First-principles data

PET-MAD-S 1.6 (machine-learned potential) gives ZnInF6 (R-3) (+1.8% shear, axes [0001] and [1-100]) (remark: without LO-TO splitting) a highest Γ-point phonon frequency of 529 cm⁻¹.
DFT (r2SCAN) gives CaGeO (P4/nmm) a ρ0 × λ (∥ c) of 838.5 10⁻¹⁶ Ω m².
vdW-DF-C09 predicts that rutile tin dioxide (P42/mnm) (biaxially strained by +1.5% in the (100) plane) has a ΔE vs. the undeformed cell of 3.484 meV per atom and an average in-plane stress (σxx + σyy)/2 (tensile > 0) of 3.116 GPa.
DFT (PBEsol) predicts that Pt2SiGe3 (P3m1) (remark: without LO-TO splitting) has a highest Γ-point phonon frequency of 402 cm⁻¹.
AM05 predicts that Al3BP3Sb (P3m1) has an electronic DOS in a window of about ±0.2 eV centered on the Fermi energy of 0.153 states/eV per atom.
hybrid DFT (HSE06) predicts that InMnGaF6 (P312) ((0001) plane strained biaxially by +3%, remaining dimensions unchanged) has a lowest zone-centre optic mode frequency (negative when imaginary) of 31.45 cm⁻¹.
DFT (PBEsol) gives orthorhombic yttrium orthoaluminate (at 3 GPa) a lowest zone-centre optic mode frequency (negative when imaginary) of 131.3 cm⁻¹, a one-third of the trace of the high-frequency dielectric tensor of 4.157 and an orientationally averaged refractive index in the long-wavelength limit of 2.039. In experiments on YAlO3 (Pnma) at ambient pressure, the refractive index is 1.95 (298 K, Ce-activated). In experiments on YAlO3 (orthorhombic distorted perovskite (Pbnm), Pnma) at ambient pressure, the electronic permittivity is 3.625 (single crystal, along b, 300 K, spectroscopic ellipsometry).
AK13 predicts that CuAl3P2S2 (P-4m2) has a calculated bandgap energy of 2.03 eV.